Calculated properties

| Compound | Space group | Case | Functional | Remark | Result | observed |
|---|---|---|---|---|---|---|
| CuMoF5 | C2/c | - | r²SCAN+U | - | formation energy from the elements -2.35 eV/atom | - |
| SnCs<sub>4</sub>Te<sub>4</sub> | I-42m, tetragonal | - | DFT-HSE06 | - | calculated E<sub>g</sub>^dir 2.52 eV | - |
| CoGd(103) | I4<sub>1</sub>/amd, tetragonal | - | DFT-r2SCAN | - | vacuum work function 2.92 eV | - |
| Ba<sub>3</sub>Ti<sub>3</sub>O<sub>12</sub>B<sub>2</sub> | P-62m, hexagonal | - | DFT-HSE06 | - | calculated energy gap 3.76 eV | - |
| ZnAlN | P63/mmc | - | DFT-r2SCAN | - | total magnetic moment per atom 0.00 μB per atom | - |
| Ru<sub>2</sub>Ti<sub>2</sub>Si | R3m, rhombohedral | - | DFT-r2SCAN | - | formation energy from the elements -0.79 eV/atom | - |
| Sn<sub>12</sub>Ge<sub>5</sub> | Fd-3m, cubic | - | DFT-r2SCAN | - | V/N 36.0 Å³ per atom | - |
| CoPdZn2 | P4/mmm | - | DFT-r2SCAN | - | formation energy from the elements -0.26 eV/atom | - |
| GaPd | Pnma, orthorhombic | no spin | DFT-r2SCAN | - | V/N 15.7 Å³ per atom | GaPd (P213): volume = 14.68 Å³/atom (295 K, diffraction) |
| Sc3Ge2 | P63/mmc | - | DFT-r2SCAN | - | mass per unit volume 4.13 g/cm^3; signed distance to the hull of all other phases (positive above) 261 meV atom⁻¹; cohesion energy 4.63 eV/atom; total DOS at the Fermi energy 0.49 per eV per atom | - |
| Al<sub>3</sub>CoO<sub>6</sub> | R-3, rhombohedral | - | DFT-r2SCAN | - | total magnetic moment per atom 0.00 μB per atom | - |
| NiTl<sub>2</sub>GeO<sub>5</sub> | P1, triclinic | - | r²SCAN+U | - | formation energy from the elements -1.27 eV/atom | - |
| NiAu2As2 | P2/m | - | r²SCAN+rVV10 | - | V/N 16.7 Å³ per atom | - |
| rock-salt RaO | - | - | DFT-r2SCAN | - | total magnetic moment per atom 0.00 μB per atom | - |
| ThVN3 | Pm-3m | - | DFT-r2SCAN | - | bulk modulus B 267 GPa | - |
| Rh<sub>2</sub>FeCuO<sub>5</sub> | P6<sub>3</sub>/mmc, hexagonal | - | r²SCAN+U | - | V/N 11.3 Å³ per atom | - |
| Ta<sub>6</sub>ScGe | Cmcm, orthorhombic | - | DFT-r2SCAN | - | mass per unit volume 13.58 g/cm^3; signed distance to the hull of all other phases (positive above) 42 meV atom⁻¹; cohesion energy 7.17 eV/atom; total DOS at the Fermi energy 1.05 per eV per atom | - |
| Co2CrOsO6 | R-3 | - | r²SCAN+U | - | total magnetic moment per atom 0.60 μB per atom | - |
| BiYO<sub>4</sub> | P2<sub>1</sub>/c, monoclinic | - | DFT-r2SCAN | - | calculated E<sub>g</sub>^dir 1.33 eV | - |
| YNiNbO5 | P-1 | - | r²SCAN+U | - | V/N 11.9 Å³ per atom | - |
| Zn<sub>2</sub>Fe<sub>5</sub>V<sub>3</sub> | I4/mmm, tetragonal | - | DFT-r2SCAN | - | maximum on-site magnetic moment 2.57 Bohr magnetons; saturation magnetisation μ_0M_s 0.00 T; absolute value of the spin polarization at E<sub>F</sub> 0.00 % | - |
| WCrCoCaSe<sub>6</sub> | P1, triclinic | - | DFT-r2SCAN | the magnetic order is undecided | total magnetic moment per atom 0.13 μB per atom | - |
| BeCdSe<sub>2</sub>(010) | Pna2<sub>1</sub>, orthorhombic | - | DFT-r2SCAN | - | IP 6.13 eV | - |
| Co3Ga4 | P4/mmm | (101) surface | DFT-r2SCAN | - | vacuum work function 4.28 eV | - |
| Mn<sub>2</sub>CrBa<sub>2</sub>P<sub>2</sub>O<sub>2</sub> | I-4m2, tetragonal | - | DFT-r2SCAN | - | bulk modulus B 75 GPa | - |
| V<sub>5</sub>LiO<sub>7</sub>F | R3m, rhombohedral | - | r²SCAN+U | - | mass per unit volume 4.37 g/cm^3; signed distance to the hull of all other phases (positive above) 41 meV atom⁻¹ | - |
| PdAg<sub>3</sub>YO<sub>4</sub> | R3, rhombohedral | - | r²SCAN+rVV10 | - | V/N 15.4 Å³ per atom | - |
| Ga<sub>2</sub>BiO<sub>5</sub> | Pc, monoclinic | - | HSE06+D3 | - | formation energy from the elements -1.60 eV/atom | - |
| CuMgGeVO<sub>6</sub> | P-1, triclinic | - | r²SCAN+U | - | V/N 10.9 Å³ per atom | - |
| Ga<sub>4</sub>Fe<sub>5</sub>Cd<sub>3</sub>S<sub>16</sub> | P1, triclinic | - | DFT-r2SCAN | the magnetic order is undecided | total magnetic moment per atom 0.14 μB per atom | - |
| AuBa<sub>3</sub>Ra<sub>2</sub>Sb<sub>3</sub>(10-12) | P6<sub>3</sub>/mcm, hexagonal | - | DFT-r2SCAN | - | surface energy 0.49 J/m² | - |
| gillespite (FeBaSi<sub>4</sub>O<sub>10</sub>) | - | - | r²SCAN+U | - | V/N 14.4 Å³ per atom | volume = 14.19 Å³/atom (diffraction) |